First-principles data

[PBE0] rock-salt CsCl [Fm-3m]: calculated smallest direct gap = 7.088 eV [measured: CsCl (CsCl type, Pm-3m): band gap = 8.3 eV (mostly low-temperature values)]
[HSE] GaBAs2 [P-4m2], -2.4% biaxial strain in the (001) plane: calculated smallest direct gap = 1.431 eV
[PBE0@PBE] cubic trilithium antimonide, uniaxial strain ∥ [110]: +1.6%: calculated smallest direct gap = 3.674 eV [measured: Li3Sb (Fm-3m): smallest direct gap = 3.1 eV (film, optical)]
[HSE06@PBE] NaMgAs [P4/nmm], +2% biaxial strain in the (001) plane: calculated smallest direct gap = 1.671 eV